MACE-MPA-0 (machine-learned potential) run on cubic double perovskite Sr2MnWO6 finished: volume per atom = 14 Å^3/atom [observed: Sr2MnWO6 (P21/c): volume 12.92 Å³/atom (diffraction)]
HSE06 run on rhombohedral Pt3 V1 Y2 (R-3m) finished: volume per atom = 19 Å^3/atom
PBEsol run on NaLiAg2HfS4 (P-42m), +2% biaxial strain in the (001) plane finished: lowest optical-branch frequency at the BZ center (negative for an imaginary mode) = 45.12 1/cm, one-third of the trace of the high-frequency dielectric tensor = 4.460, isotropically averaged refractive index n(λ → ∞) = 2.112, birefringence n_∥ − n_⊥ relative to the optic axis = -0.228
BEEF-vdW run on SrMgAgZn (R3m) finished: average DOS within approximately ±0.2 eV of the Fermi level = 0.617 states/eV per atom, ⟨v_F⟩ = 6.182 10⁵ m/s
PBEsol+DMFT run on tetragonal Ga2 Hf1 Pd1 (P4/mmm) finished: calculated band gap E_g = 0.0 eV
MACE-MPA-0 (machine-learned potential) run on hexagonal O1 Sr1 (P63/mmc), starting from the wurtzite structure finished: E − E_rocksalt = 47.06 meV atom⁻¹
r2SCAN run on rhombohedral Na1 O6 Pb2 Sc1 (R3), +1% biaxial strain parallel to (10-10), zero out-of-plane strain finished: calculated smallest direct gap = 1.306 eV
r2SCAN+D3(BJ) run on monoclinic Al1 Ga1 In2 O6 (Cm) (remark: doubtful) finished: hole conductivity effective mass (directional harmonic mean) = 1.589 m0
HSE06 run on cubic Ag1 In1 Li1 Zn1 (F-43m) finished: K_0 = 58 GPa
r2SCAN+D3(BJ) run on 2H-WS2 (P63/mmc), +0.75% biaxial strain in the (0001) plane finished: strain perpendicular to the (0001) plane = -0.266 %
PBEsol run on monoclinic Ag1 Mg1 O6 Se2 (C2/m), under uniaxial strain of -1.2% in the [100] direction finished: average DOS within approximately ±0.2 eV of the Fermi level = 0.242 states/eV per atom, strain energy = 0.187 meV atom⁻¹, longitudinal stress in uniaxial tension (+) or compression (−) = -0.314 GPa
LDA run on AlIn3O4F4 (P3m1) finished: formation energy from the elements = -2.4 eV atom⁻¹
PBEsol run on tetragonal As1 Ca4 Cl1 Se2 (I4/mmm) (remark: doubtful) finished: static ε_r = 13
PBEsol+D3 run on monoclinic Ag1 Ba1 Bi1 Se3 (P21/m) finished: calculated band gap E_g = 0.7 eV
PBEsol run on Mg6In2N (Fm-3m) (remark: without LO-TO splitting) finished: top zone-centre optical mode = 428 1/cm
PET-MAD-S 1.6 (machine-learned potential) run on tetragonal Ga1 N4 P1 Zn2 (I-4) finished: K_0 = 189 GPa